DFT results

* rock-salt SrS: GGA-PBE B<sub>0</sub> 49 GPa; vs measured: bulk modulus = 58 GPa (powder)